HSE06 predicts that perovskite TbCrO3 (remark: 4f levels left out) has a calculated E_g (direct) of 4.51 eV. Measurements on it find an optical gap of 3.27 eV (from a Tauc plot for a direct gap, at an unstated temperature, by diffuse reflectance, on a powder).
HSE06 gives Br3 Cu2 Rb1 (space group Cmcm, #63) a calculated E_g (direct) of 3.40 eV and a calculated E_g (with SOC) of 3.35 eV.
HSE06 predicts that Ba1 O6 Si1 Te1 (space group P312, #149) has a calculated E_g (direct) of 5.50 eV.
HSE06 predicts that In2 S4 Te1 (space group I-4, #82) has a calculated E_g (direct) of 1.27 eV and a calculated E_g (with SOC) of 0.47 eV.
HSE06 gives Hg1 Sb1 Te3 Tl1 (space group Cmc21, #36) a calculated E_g (direct) of 0.91 eV.
r2SCAN predicts that rock-salt BaTe (space group Fm-3m, #225) has a calculated E_g (direct) of 2.36 eV.
HSE06 gives Rb2GeS3 (space group C2/m) a calculated E_g (direct) of 3.48 eV.
HSE06 predicts that Ba1 Li2 Se2 (space group I4/mmm, #139) has a calculated E_g (direct) of 2.59 eV and a calculated E_g (with SOC) of 2.51 eV.